Calculated properties

crystal & symmetry & system & functional & remark & result & measured \\
\hline
Ga$_{2}$CO & P-4m2, tetragonal & - & r²SCAN & - & effective mass of electrons 0.19 m_e & - \\
GaAl$_{4}$Sb$_{5}$ & I-4m2, tetragonal & - & GGA-PBEsol & - & second-order elastic constant C$_{13}$ 39.78 GPa; second-order elastic constant C$_{33}$ 79.55 GPa; second-order elastic constant C$_{44}$ 37.25 GPa; Poisson's ratio ν$_{H}$ in the Hill approximation 0.267; empirically estimated Vickers hardness 4.452 GPa; aggregate compressional wave velocity V$_{P}$ 4.542 km/s & - \\
MgLaGe$_{2}$ & P4/mmm, tetragonal & with the lattice vectors of MgLaSn$_{2}$ & SCAN & - & density of states N(E) averaged over approximately E$_{F}$ ± 0.2 eV 0.520 states/eV per atom; Fermi-surface average of v$_{F}$ 7.130 10⁵ m/s & - \\
TiNbRu6 & P4/mmm & - & PET-OMAD-S (machine-learned potential) & - & atomic volume 14.0 Å³/atom & - \\
PbCdSn$_{2}$Sb$_{4}$ & I-4, tetragonal & - & r²SCAN & - & atomic volume 38.0 Å³/atom & - \\
CaB$_{2}$S$_{4}$ & Cccm, orthorhombic & - & r²SCAN & - & ε(0) 8.7 & - \\
MgHfSiO5 & Cc & on the lattice of MgTiSiO5 & B3LYP & - & theoretical E$_{g}$^dir 6.750 eV & - \\
In$_{3}$Ga$_{4}$P$_{7}$ & R3m, rhombohedral & - & GGA-PBEsol & without LO-TO splitting & highest Γ-point phonon frequency 376 cm^-1 & - \\
BAl$_{3}$Sb$_{4}$ & R3m, rhombohedral & P = 0.5 GPa & r²SCAN & - & ΔV/V$_{0}$ -0.813 % & - \\
Cs2Na3LiAs2 & Pm & - & HSE & - & enthalpy of formation -0.46 eV per atom & - \\
CdZn3Se2Te2 & P3m1 & - & PET-MAD-S 1.6 (machine-learned potential) & - & B$_{0}$ 48 GPa & - \\
Nb & Im-3m & - & SevenNet-0 (machine-learned potential) & - & atomic volume 18.3 Å³/atom & volume 18.56 Å³/atom (diffraction) \\
In$_{5}$Sb$_{3}$Te$_{3}$ & Pmm2, orthorhombic & - & LAK & doubtful: it includes the strain energy of another functional's geometry & enthalpy of formation -0.38 eV per atom & - \\
beryllium selenide (BeSe) & P4$_{2}$/mnm, tetragonal & - & HSE & - & theoretical E$_{g}$^dir 4.311 eV & BeSe (zincblende, F-43m): smallest direct gap 5.5 eV (direct gap at zone centre) \\
AgCd$_{2}$InS$_{4}$ & I-42m, tetragonal & under biaxial strain of -3% in the (001) plane & GGA-PBEsol & - & atomic volume 23.8 Å³/atom & - \\
GaAlB$_{2}$N$_{4}$ & Amm2, orthorhombic & under biaxial strain of +0.8% in the (001) plane & HSE & - & theoretical band-gap energy 4.42 eV & - \\